{"compound": "monoclinic Cu(NH3)2Br", "space_group": "C2/c", "method": "r2SCAN+rVV10", "bulk/shear modulus ratio": 2.82, "speed of longitudinal sound waves [km/s]": 2.96, "speed of sound (transverse waves) [km/s]": 1.45, "Debye-averaged speed of sound [km/s]": 1.63, "Debye characteristic temperature [K]": 219, "amorphous limit of the lattice thermal conductivity [W/(m·K)]": 0.67}
{"compound": "orthorhombic C15H16N4O4", "space_group": "C2221", "method": "r2SCAN+rVV10", "calculated E_gap [eV]": 2.51}
{"compound": "monoclinic Nd2AuP2O", "space_group": "C2/m", "method": "r2SCAN", "volume-specific absorption cross-section σ_abs/V of a small sphere in H₂O (400–700 nm) [μm²/μm³]": 8.9, "volume-specific absorption cross-section σ_abs/V of a small sphere in H₂O (700–1350 nm) [μm²/μm³]": 2.7}
{"compound": "monoclinic Ca3MgRh", "space_group": "C2/m", "method": "r2SCAN", "principal component of the electric field gradient at the magnesium site [×10²¹ V/m²]": -1.65, "Mg-site field-gradient asymmetry parameter": 0.31, "magnitude of the Mg quadrupole coupling constant [MHz]": 7.95, "highest Mg NQR frequency [MHz]": 2.34, "principal component of the electric field gradient at the rhodium site [×10²¹ V/m²]": -4.19, "Rh-site field-gradient asymmetry parameter": 0.92}
{"compound": "Al2CrS4", "space_group": "I-4", "method": "r2SCAN", "m_e* (DOS) [mₑ]": 6.2, "300 K effective density of conduction-band states N_C [cm⁻³]": 3.8e+20, "energy difference from the first conduction band to the next with the same spin [eV]": 1.63, "hole effective mass [mₑ]": 12, "density of states effective mass of holes [mₑ]": 13, "VB effective density of states at 300 K [cm⁻³]": 1.1e+21}
{"compound": "orthorhombic La6RuAg5", "space_group": "Cmmm", "system": "99Ru Mössbauer spectrum", "method": "r2SCAN", "δ(Ru) relative to metallic Ru [mm/s]": 0.15, "Mössbauer quadrupole coupling of ruthenium [mm/s]": 0.15, "principal component of the electric field gradient at the ruthenium site [×10²¹ V/m²]": 1.94, "Ru-site field-gradient asymmetry parameter": 0.69}
{"compound": "orthorhombic Cs2BiWO4(PO4)", "space_group": "Ibca", "method": "HSE06", "calculated E_gap [eV]": 5.26}
{"compound": "Y2AuO2", "space_group": "I4/mmm", "method": "r2SCAN", "modulus of rigidity (G) [GPa]": 36.0, "Young's modulus E [GPa]": 95.7, "Poisson's coefficient ν": 0.33, "ρ_calc [g cm⁻³]": 7.60, "bulk modulus B [GPa]": 92.2, "universal anisotropy index (5G_V/G_R + K_V/K_R − 6)": 2.4}
{"compound": "monoclinic Na2Ga2Te3Se", "space_group": "C2", "method": "HSE06", "calculated E_gap [eV]": 2.42}
{"compound": "orthorhombic Sr2AgF8", "space_group": "Immm", "method": "r2SCAN", "band gap pressure coefficient [meV/GPa]": -39.4, "calculated bandgap volume deformation potential α_V [eV]": 2.38, "calculated direct band gap deformation potential ∂E_g,dir/∂ln V [eV]": 2.38, "fractional change in magnetic moment per fractional change in volume": 0.26, "bulk modulus B [GPa]": 60.5}
{"compound": "Y2Ni4PdAs3", "space_group": "P-4m2", "method": "r2SCAN", "principal component of the electric field gradient at the yttrium site [×10²¹ V/m²]": -1.35, "Y-site field-gradient asymmetry parameter": 0.12}
{"compound": "tetragonal Ba2CuAg3Sb4", "space_group": "P-4m2", "method": "r2SCAN+rVV10", "barium 5p occupation number per atom": 6.0, "mean energy of the filled barium 5p states measured from the Fermi level [eV]": -13.74, "copper 3d occupation number per atom": 9.8, "mean energy of the filled copper 3d states measured from the Fermi level [eV]": -2.54, "silver 4d occupation number per atom": 9.8, "mean energy of the filled silver 4d states measured from the Fermi level [eV]": -5.12}
{"compound": "monoclinic Na3LiMn2O6", "space_group": "C2/m", "method": "r2SCAN+U", "magnetization [T]": 0.60}
{"compound": "C6H12FeN8O8", "space_group": "P-1", "method": "r2SCAN+rVV10", "volume per atom [Å³/atom]": 9.4, "lab value": "volume 10.66 Å³/atom (123 K, diffraction)"}
{"compound": "tetragonal CsTl2ZnF5", "space_group": "I4/mcm", "method": "r2SCAN + spin-orbit coupling", "spin-splitting energy ΔE (VB) [meV]": 0.00, "valence-band spin-splitting constant [eV Å]": 0.00, "spin-splitting energy ΔE (CB) [meV]": 0.00, "spin-splitting strength α in the conduction band [eV Å]": 0.00}
{"compound": "orthorhombic C14H18N3OP", "space_group": "Cmc21", "method": "HSE06", "calculated E_g (direct) [eV]": 4.37, "calculated band gap with SOC [eV]": 4.29}
{"compound": "Cs2BeS2", "space_group": "P21/c", "method": "HSE06", "calculated E_gap [eV]": 3.85}
{"compound": "orthorhombic SrMg2Pd", "space_group": "Cmcm", "method": "r2SCAN", "(ρλ)_max (worst transport axis) [×10⁻¹⁶ Ω m²]": 26.9}
{"compound": "tetragonal BaMgSn3", "space_group": "I-4m2", "method": "r2SCAN", "volume-specific absorption cross-section σ_abs/V of a small sphere in H₂O (400–700 nm) [μm²/μm³]": 12, "volume-specific absorption cross-section σ_abs/V of a small sphere in H₂O (700–1350 nm) [μm²/μm³]": 4.1}
{"compound": "tetragonal MnIn3Cl5", "space_group": "I4/mcm", "method": "r2SCAN+U+rVV10", "volume per atom [Å³/atom]": 27.1}
{"compound": "triclinic LiLaW2O8", "space_group": "P-1", "method": "r2SCAN", "NN W–O separation [Å]": 1.75, "NN Li–O separation [Å]": 1.94, "NN La–O separation [Å]": 2.46}
{"compound": "cubic Y2Rh6C", "space_group": "Fm-3m", "method": "r2SCAN", "remark": "metallic, and in good metals electrons carry most of the heat", "bulk/shear modulus ratio": 2.23, "speed of longitudinal sound waves [km/s]": 5.56, "speed of sound (transverse waves) [km/s]": 2.94, "Debye-averaged speed of sound [km/s]": 3.29, "Debye characteristic temperature [K]": 397, "amorphous limit of the lattice thermal conductivity [W/(m·K)]": 1.0}
{"compound": "tetragonal LaY2Mg3", "space_group": "P4/mmm", "method": "r2SCAN", "lightness (L*)": 79, "a* (CIELAB colour)": 2, "yellowness (b*)": -1, "chroma in the CIE L*a*b* colour space": 2}
{"compound": "rhombohedral Ag3Pt3Te8", "space_group": "R-3m", "method": "r2SCAN+rVV10", "tellurium 5p occupation number per atom": 4.3, "mean energy of the filled tellurium 5p states measured from the Fermi level [eV]": -3.57}